First-principles data

We ran hybrid DFT (HSE06) on cubic perovskite PbSnO$_{3}$ and found that its calculated band gap is 2.7 eV. Experimentally, PbSnO3 (Fd-3m) has a band gap of 2.8 eV (powder, UV-vis diffuse reflectance).

We ran DFT (LDA) on orthorhombic Cd$_{3}$HgSTe$_{3}$ (Imm2) and found that its density is 6.511 g/cm3, its average nearest-neighbor distance ⟨d$_{NN}$⟩ is 2.621 Å, its unit cell dimension a is 8.815 Å, its unit-cell parameter b is 8.840 Å and its lattice parameter c is 12.47 Å.

We ran DFT-PBEsol on monoclinic Na$_{6}$ZnSn$_{2}$ (C2/m) and found that its formation energy from the elements is -0.2 eV atom⁻¹.

When tetragonal Pb$_{2}$NbZrO$_{6}$ (P4/mmm) is calculated with DFT (r2SCAN), the cell volume per atom is 14 Å³/atom.

When tetragonal CdZnS$_{2}$ (P-4m2) (-1% uniaxial strain along [110]) is calculated with Stillinger-Weber (force field), the cell volume per atom is 22 Å³/atom.

When an ultrathin sheet of ZrSnS$_{4}$ is calculated with HSEsol, the calculated band gap is 1.0 eV.

When hexagonal NbSSe (P-6m2) is calculated with MACE-MPA-0 (machine-learned potential) (remark: doubtful: it includes the strain energy of another functional's geometry), the formation energy from the elements is -0.9 eV atom⁻¹.

We ran revPBE on anatase TiO$_{2}$ (I4$_{1}$/amd) (started as C2/c) (remark: doubtful: it includes the strain energy of another functional's geometry) and found that its formation energy from the elements is -2.9 eV atom⁻¹. Measurements on it find a formation enthalpy of -940 kJ/mol (anatase, 298 K).

When an ultrathin sheet of WNbS$_{2}$Se$_{2}$ is calculated with GFN1-xTB (tight binding), the near-Fermi-level density of states (DOS, window half-width ≈ 0.2 eV) is 0.693 states/eV per atom.

When β-GaN is calculated with DFT-PBEsol, the cell volume per atom is 11 Å³/atom. Measurements on GaN (P63mc) find a volume of 11.52 Å³/atom (diffraction).

When tetragonal Pb$_{2}$GaSbO$_{6}$ (P4/mmm) (-1% biaxial strain in the (100) plane) is calculated with PET-OMAD-S (machine-learned potential), the cell volume per atom is 12 Å³/atom.

When hexagonal Ca$_{2}$SSe (P-6m2) is calculated with DFT-PBE, the static dielectric constant is 8.